At the PBEsol level, the lithium beryllium phosphide LiBeP (P4/nmm, no. 129) (biaxially strained by +1.5% in the (001) plane) shows a volume of 13.2 Å³ per atom. Measurements on unstrained LiBeP (P4/nmm) find a volume of 13.15 Å³/atom (diffraction).

According to PBEsol, the tungsten molybdenum oxide WMoO$_6$ (P4/nmm, no. 129) (biaxially strained by +0.5% in the (110) plane) has a lowest zone-center optical phonon frequency (negative if imaginary) of -220.8 cm⁻¹.

At the WC level, Fe$_4$Co$_3$Ni intermetallic (P4/mmm, no. 123) (uniaxial [110] strain of +1%) shows a computed energy band gap of 0.00 eV.

According to PET-MAD-S 1.6 (machine-learned potential), the scandium yttrium aluminum nitride Sc$_3$Y$_3$AlN$_7$ (Cm, no. 8) (remark: without LO-TO splitting) has a highest optical phonon frequency at Γ of 645 cm⁻¹.

According to LDA, NiAl intermetallic (C2/m, no. 12) (biaxially strained by -2% in the (010) plane) has a volume of 11.6 Å³ per atom. Experimentally, unstrained NiAl (Pm-3m) has a volume of 11.96 Å³/atom (diffraction).

According to GFN1-xTB (tight binding), the tungsten hafnium sulfide W$_3$HfS$_8$ (P-6m2, no. 187) (remark: without LO-TO splitting) has a highest optical phonon frequency at Γ of 425 cm⁻¹.

At the LDA level, the indium scandium oxide InScO$_3$ (P3m1, no. 156) (remark: without LO-TO splitting) shows a highest optical phonon frequency at Γ of 575 cm⁻¹.

At the WC level, the copper oxide CuO (P4$_2$/mmc, no. 131) (strained +4.5% in shear between [110] and [001]) shows a DOS within ~0.2 eV of E$_F$ of 0.557 states/eV per atom, a mean Fermi speed of 2.967 10⁵ m/s, an energy relative to the unstrained structure of 0.618 meV atom⁻¹ and a shear stress component of 0.427 GPa.